1. rhombohedral Mg₂Pb₃S₅ in R3̄m, No. 166, +1% uniaxial strain along [1-100]: PBEsol0 calculated direct band gap 1.775 eV, E(ε) − E(0) 0.504 meV/atom, uniaxial stress (+ tensile, − compressive) 0.727 GPa
2. tetragonal ordered Cs₀.₅Rb₀.₅HCl₂ in I422, No. 97: evGW0@r²SCAN calculated direct band gap 8.564 eV
3. tetragonal ordered KSrAs₀.₅P₀.₅ in P4̄m2, No. 115, on the lattice of K2Ba2AsP: HSEsol+SOC calculated direct band gap 1.422 eV
4. rhombohedral ordered MgS₀.₅Se₀.₅ in R3̄m, No. 166: MN12-SX calculated direct band gap 4.178 eV
5. monoclinic LaThN₂I in P2₁/m, No. 11, at 3 GPa: DFT-HSE06 calculated direct band gap 3.122 eV
6. orthorhombic Fr₄BiAsSb₄ in Fmm2, No. 42: DFT-HSE06 calculated direct band gap 0.750 eV, hole effective mass (harmonic mean over directions) 0.475 m_e
7. tetragonal AlB₂N₃ in I4̄m2, No. 119, at 3 GPa: DFT-HSE06 calculated direct band gap 5.069 eV
8. monoclinic Zr₂PbGeS₆Se₂ in Cm, No. 8, +1% biaxial strain in the (100) plane: DFT (LDA) calculated direct band gap 0.670 eV
9. rhombohedral CaSb₂SnO₆ in R3, No. 146, +1.5% shear strain between [1-100] and [0001]: DFT-HSE06 calculated direct band gap 4.377 eV
10. rhombohedral Cd₅Be₃Se₄Te₄ in R3m, No. 160: DFT-PBEsol calculated direct band gap 0.203 eV
11. cubic LiTaIrAl in F4̄3m, No. 216, at 4 GPa: DFT-PBEsol calculated direct band gap 1.304 eV
12. rhombohedral Mg₅Sn₃Se₈ in R3̄m, No. 166: sX-LDA calculated direct band gap 1.092 eV
13. monoclinic Mg₂C₃ (magnesium sesquicarbide) in C2/m, No. 12, +3.6% uniaxial strain along [001]: DFT-HSE06 calculated direct band gap 2.649 eV, E(ε) − E(0) 3.308 meV/atom, uniaxial stress (+ tensile, − compressive) 2.772 GPa
14. tetragonal HfV₂WO₁₀ in P4, No. 75: DFT-HSE06 calculated direct band gap 2.629 eV
15. tetragonal InGa₂P₃ in I4̄m2, No. 119, +2.4% biaxial strain in the (001) plane: DFT (LDA) calculated direct band gap 0.775 eV
16. monoclinic K₂CdBr₂Cl₂ in C2/m, No. 12, -2.25% biaxial strain in the (001) plane, other dimensions held: DFT (LDA) calculated direct band gap 3.280 eV
17. rhombohedral LaAuO₂ in R3̄m, No. 166, +0.5% biaxial strain in the (0001) plane: N12 calculated direct band gap 2.824 eV
18. trigonal PbCdSnS₃ in P3m1, No. 156: B1WC calculated direct band gap 0.933 eV
19. rhombohedral ordered Ga₀.₅Al₀.₅As₀.₅Sb₀.₅ in R3m, No. 160, -1% biaxial strain in the (0001) plane: LAK (remark: doubtful: the gap is so narrow that the bands may be crossed or inverted) calculated direct band gap 0.029 eV
20. cubic diamond (carbon): PBEsol+D3 calculated direct band gap 5.646 eV; vs expt.: smallest direct gap 7.3 eV (ultraviolet reflectance with Kramers-Kronig analysis)
21. rhombohedral KHBr₂ in R3̄m, No. 166: vdW-DF-cx calculated direct band gap 5.011 eV
22. cubic Cs₂NaInH₆ in Fm3̄m, No. 225: PBEsol+D3(BJ)-ATM calculated direct band gap 1.738 eV
23. hawleyite (cadmium sulfide), +0.75% uniaxial strain along [111]: DFT-PBEsol calculated direct band gap 0.952 eV; vs expt.: unstrained CdS (sphalerite, F-43m): band gap 2.4 eV
24. monoclinic NbO₂F (niobium dioxyfluoride) in Cc, No. 9: HSE06+D3(BJ) calculated direct band gap 3.914 eV; vs expt.: NbO2F (ReO3 type, Pm-3m): optical gap 3.1 eV (diffuse reflectance)
25. tetragonal Ba₄Ge₃O₁₀ in I4/mmm, No. 139, -1.5% uniaxial strain along [110]: DFT-HSE06 calculated direct band gap 2.311 eV, E(ε) − E(0) 2.470 meV/atom, uniaxial stress (+ tensile, − compressive) -4.098 GPa
26. rhombohedral ordered In₀.₆Al₀.₄As₀.₂Sb₀.₈ in R3m, No. 160: DFT-HSE06 calculated direct band gap 0.308 eV
27. anatase titanium dioxide, +1.5% shear strain between [001] and [100]: DFT-HSE06 calculated direct band gap 3.971 eV; vs expt.: unstrained TiO2 (anatase, I41/amd): smallest direct gap 3.5 eV
28. Si7C in P-4m2, +1% biaxial strain in the (001) plane, other dimensions held: M06-SX (remark: doubtful) calculated direct band gap 0.277 eV
29. orthorhombic Na₂Ag₂TiSe₄ in C222, No. 21: DFT-PBEsol calculated direct band gap 1.063 eV
30. tetragonal LiGaS₂ (lithium thiogallate) in I4̄2d, No. 122: r²SCAN0+SOC calculated direct band gap 5.224 eV; vs expt.: LiGaS2 (orthorhombic Pna21): band gap 4.15 eV (single crystal, optical absorption)
31. PtSSe in C2/m, -1.2% biaxial strain in the (100) plane: DD-RSH-CAM calculated direct band gap 1.758 eV
32. monoclinic SrPb₂Br₅Cl in Cm, No. 8: DFT-HSE06 calculated direct band gap 4.349 eV